DFT (LDA) gives Sc<sub>2</sub>ZrAlC [P4/mmm, No. 123] an average volume per atom of 17.3 Å³/atom.

DFT-PBEsol predicts that AgCuHgGeSe<sub>4</sub> [I-4, No. 82] (ε<sub>biax</sub> = +0.5% in the (100) plane) has an average volume per atom of 24.3 Å³/atom.

DFT-PBEsol predicts that Al<sub>5</sub>AsSb<sub>4</sub> [R3m, No. 160] (P = 1.5 GPa) has a calculated band gap of 0.45 eV.

HSE06+D3(BJ) gives Cd<sub>4</sub>SbAs<sub>3</sub>Br<sub>4</sub> [Cm, No. 8] (remark: doubtful: it relaxed to a cell whose proportions differ from the given one's by over 8%) a calculated band gap of 0.94 eV.

DFT (LDA) gives RhCu<sub>3</sub> [Pmmm, No. 47] (at the lattice parameters of AuCu<sub>3</sub>) a magnetic moment of 0.00 Bohr magnetons per atom.

HISS gives Ba<sub>2</sub>BiNbO<sub>6</sub> [R-3, No. 148] a calculated band gap of 3.65 eV. Experimentally, Ba2BiNbO6 (double perovskite, R-3) has a band gap of 2.8 eV (film, 300 K, UV-vis-NIR absorption).

SCAN gives Ni<sub>2</sub>CuIn [P4/mmm, No. 123] an electronic density of states near the Fermi level (within about 0.2 eV) of 0.339 states/eV per atom.

PET-OMat-S (machine-learned potential) gives KInS [P2<sub>1</sub>/m, No. 11] (ε<sub>biax</sub> = +2% in the (001) plane) an E<sub>strain</sub> of 1.623 meV/atom and an average in-plane stress (σ<sub>xx</sub> + σ<sub>yy</sub>)/2 (tensile > 0) of 0.376 GPa.

DFT-HSE06 gives Sc<sub>2</sub>VZn [P4/mmm, No. 123] (remark: not the ground state; doubtful) an electronic density of states near the Fermi level (within about 0.2 eV) of 0.657 states/eV per atom and a mean Fermi velocity ⟨v<sub>F</sub>⟩ of 3.725 10⁵ m/s.

LDA+U gives FeInF<sub>6</sub> [R-3, No. 148] (remark: not the ground state) a highest spin moment of any atom of 4.235 Bohr magnetons.

DFT-PBEsol predicts that Sr<sub>2</sub>Mg<sub>2</sub>Au<sub>2</sub>SiGe<sub>3</sub> [C2, No. 5] has an average volume per atom of 20.9 Å³/atom.

DFT-r2SCAN predicts that Sr<sub>2</sub>GeO<sub>4</sub> [I4/mmm, No. 139] (ε<sub>biax</sub> = -1% in the (001) plane) has a lowest zone-center optical phonon frequency (negative if imaginary) of 134.9 cm⁻¹, a one-third of the trace of the high-frequency dielectric tensor of 3.737, a mean long-wavelength refractive index of 1.933 and a birefringence (n<sub>e</sub> − n<sub>o</sub>) of 0.000.

rVV10 predicts that TaWSSe<sub>3</sub> [P3m1, No. 156] has an electronic density of states near the Fermi level (within about 0.2 eV) of 0.495 states/eV per atom, a modulus of rigidity (Hill average) of 28.54 GPa, an isotropic Young's modulus in the Voigt–Reuss–Hill (VRH) scheme of 72.21 GPa, an elastic modulus C<sub>11</sub> of 167.9 GPa, an elastic modulus C<sub>12</sub> of 45.65 GPa and an elastic modulus C<sub>13</sub> of 12.60 GPa.

DFT-HSE06 gives BaPt2Cu4 [I4/mmm] an average volume per atom of 16.6 Å³/atom.

r2SCAN+rVV10 gives SnPbSi<sub>2</sub>O<sub>8</sub> [C2/m, No. 12] a hole eff. mass (directional harmonic avg.) of 1.437 m0.

HLE17 gives HfS<sub>2</sub>Br<sub>2</sub> [P-1, No. 2] an average electron effective mass of 3.03 m0.

DFT (LDA) gives Au5Sn [R32] (remark: without LO-TO splitting) a highest optical phonon frequency at Γ of 164 cm⁻¹.

DFT-PBEsol predicts that Cs<sub>2</sub>Li<sub>2</sub>PtO<sub>4</sub> [C2/m, No. 12] (remark: without LO-TO splitting) has a highest optical phonon frequency at Γ of 704 cm⁻¹.

r2SCANh gives LaCuS<sub>2</sub> [P3m1, No. 156] a calculated band gap of 2.47 eV.

PET-OMAD-S (machine-learned potential) gives Cd<sub>2</sub>Mg<sub>2</sub>SeTe<sub>3</sub> [R3m, No. 160] a compression modulus of 39 GPa.

DFT-HSE06 predicts that hexagonal diamond Si [P6<sub>3</sub>/mmc, No. 194] (ε<sub>biax</sub> = -1.5% in the (0001) plane) has a calculated band gap of 1.00 eV. In experiments on unstrained Si (4H, P63/mmc), the optical gap is 1.2 eV (single crystal).

PBEsol+DMFT gives Ni<sub>3</sub>In<sub>2</sub>Se<sub>2</sub> shandite a long-time d-shell moment in the paramagnet (maximum over sites) of 0.078 Bohr magnetons, a maximum short-time (τ = 0) d-shell moment of 0.980 Bohr magnetons and a quasiparticle mass enhancement of 1.306.

DFT-r2SCAN predicts that Fr2AsOCl4F [I4mm] has a ΔH<sub>f</sub> of -1.61 eV per atom.

DFT-r2SCAN predicts that InGa2BAs4 [R3m] (-2.4% biaxial strain in the (0001) plane, other dimensions held) (remark: without LO-TO splitting) has a highest optical phonon frequency at Γ of 641 cm⁻¹.